DFT results

HSE06+D3(BJ) run on HfTiS4 (P-3m1), +1.2% biaxial strain in the (0001) plane finished: computed E_g = 1.12 eV
DD-RSH-CAM run on ThNF (R-3m), under biaxial strain of +2.25% in the (0001) plane, other dimensions fixed finished: computed E_g = 4.26 eV [experiment: unstrained ThNF (R-3m): band gap 3.0 eV (approximate experimental value)]